Calculated properties

r2SCAN meta-GGA gives tetragonal Pu₂TlO₂ (I4/mmm, no. 139) a net magnetization of 0.0 μB per atom.
r2SCAN meta-GGA gives hexagonal Ir₂Mg₃Sr (P6/mmm, no. 191) a real permittivity ε′ at 633 nm of -0.70 and an imaginary part of the dielectric constant at a wavelength of 633 nm of 17.
HSE06 hybrid DFT predicts that monoclinic SrPO₃F (P2₁/c, no. 14) has a calculated band gap of 7.4 eV.
r2SCAN meta-GGA gives tetragonal Zr₃Ni₂B₂N₃ (I4/mmm, no. 139) a Ni 3d orbital occupancy per atom of 8.7, an occupied Ni 3d band center relative to the Fermi level of -2.84 eV, a Zr 4d orbital occupancy per atom of 2.5, an occupied Zr 4d band center relative to the Fermi level of -4.08 eV, a B 2p orbital occupancy per atom of 2.4 and an occupied B 2p band center relative to the Fermi level of -5.06 eV.
r2SCAN+U predicts that monoclinic RuMnLi₂O₆ (C2, no. 5) has a principal EFG component V_zz at the Mn site of -2.96 ×10²¹ V/m², a (V_xx − V_yy)/V_zz at the Mn site of 0.29, a Mn NQCC (absolute value) of 23.6 MHz, a highest nuclear quadrupole resonance frequency of manganese of 6.97 MHz, a principal EFG component V_zz at the Ru site of -11.2 ×10²¹ V/m² and a (V_xx − V_yy)/V_zz at the Ru site of 0.09.
r2SCAN meta-GGA predicts that orthorhombic SiO₂ (Cmcm, no. 63) has a bulk modulus B of 93.5 GPa. Experimentally, SiO2 (amorphous) has a bulk modulus of 36.9 GPa.
r2SCAN meta-GGA gives orthorhombic Bi₃LiO₄At₂ (Amm2, no. 38) a mean Bader charge on lithium atoms of 0.92 e, a mean Bader charge on bismuth atoms of 1.79 e, a mean Bader charge on oxygen atoms of -1.28 e and a mean Bader charge on astatine atoms of -0.58 e.
r2SCAN+rVV10 shifted to the HSE06 gap predicts that hexagonal Ba₃Na₃SbAs₂ (P6̄2m, no. 189) has a calculated offset of the absorption onset above the band gap of 0.11 eV, a photon energy hν at the 10 per micron onset of direct absorption of 2.29 eV, a direct-transition absorption coefficient α(589 nm) of 5.5 per μm and an ideal solar cell efficiency for a 0.5 μm thick absorber with direct absorption only of 28.1 %.
r2SCAN meta-GGA predicts that tetragonal Bi₄Ni₄Zr₂Hf (I4̄2m, no. 121) has a calculated smallest valence-to-conduction band separation at the same k-point of 1.04 eV and a calculated SOC-corrected band gap of 0.48 eV.
r2SCAN meta-GGA predicts that trigonal Bi₃Au₈Sr (P3m1, no. 156) has a density of states at the Fermi level of 0.21 per eV per atom.
r2SCAN meta-GGA predicts that hexagonal Al₉Ni₂Sr (P6/mmm, no. 191) has a spectral width of the hyperbolic regime of 0.00 eV and a mean imaginary part of the interband dielectric function from 800 to 2500 nm of 31.
r2SCAN meta-GGA predicts that orthorhombic Cr₂Ag₃O₈ (Cmce, no. 64) has a Fermi-level DOS projected onto Ag 4d orbitals (per eV per Ag atom) of 0.58, a Fermi-level DOS projected onto Cr 3d orbitals (per eV per Cr atom) of 0.082 and a Fermi-level DOS projected onto O 2p orbitals (per eV per O atom) of 0.21.
HSE06 hybrid DFT gives trigonal Cd₂TeSe (P3m1, no. 156) a calculated band gap of 1.1 eV.
r2SCAN meta-GGA predicts that monoclinic IrNd₃O₇ (Pm, no. 6) has a mean atomic volume of 14 Å3/atom. When IrNd3O7 (Cmcm) is measured, the volume is 13.82 Å³/atom (diffraction).
r2SCAN meta-GGA predicts that tetragonal RuNiSc₂ (P4/mmm, no. 123) (remark: metallic, and in good metals electrons carry most of the heat) has an electronic thermal conductivity from the Wiedemann–Franz law at 300 K of 110 W m⁻¹ K⁻¹, a Pugh's ductility index (B/G) of 2.10, a longitudinal wave velocity of 5.86 km/s, a transverse acoustic velocity of 3.16 km/s, a Debye velocity of 3.53 km/s, a θ_D of 418 K and a minimum lattice thermal conductivity κ_min of 1.1 W m⁻¹ K⁻¹.
HSE06 hybrid DFT gives Li3Sr2TaN4 (Pnnm) a calculated smallest valence-to-conduction band separation at the same k-point of 3.16 eV, a calculated SOC-corrected band gap of 3.16 eV and a calculated E_g^dir (with SOC) of 3.16 eV.